## MnVPSb (#156), at 2 GPa
PBEsol results
magnetization M: 0.44 μB/atom

## Ca2LuNi3O7 (#47)
PBE+U results
magnetization M: 0.39 μB/atom

## FeV2O3F6 (#5)
PBE+U results
magnetization M: 0.33 μB/atom

## HfVS4 (#7)
PBE results
magnetization M: 0.17 μB/atom

## Mn2P2O7 (dimanganese diphosphate) (#14), -0.8% biaxial strain in the (001) plane
HSE06 results
remark: not the ground state
magnetization M: 0.91 μB/atom

## β-chromium orthophosphate, +3% biaxial strain in the (001) plane
r2SCAN results
remark: not the ground state
magnetization M: 0.50 μB/atom

## Fe2HF (#115), at 6 GPa
PBE results
magnetization M: 1.37 μB/atom

## Fe9PtSn2 (#65)
PBE results
magnetization M: 1.75 μB/atom

## TiW (#123)
AM05 results
remark: doubtful
magnetization M: 0.00 μB/atom

## NaFeO2 (sodium ferrite) (#12)
vdW-DF2 results
magnetization M: 0.00 μB/atom
experiment: NaFeO2 (R-3m): saturation moment per atom 1.25 μB (in a saturating field, pulsed-field magnetization to 25 T)

## CdCrO2 (#11)
revPBE results
magnetization M: 0.89 μB/atom

## CdCoTa2O7 (#46)
PBE+U results
magnetization M: 0.00 μB/atom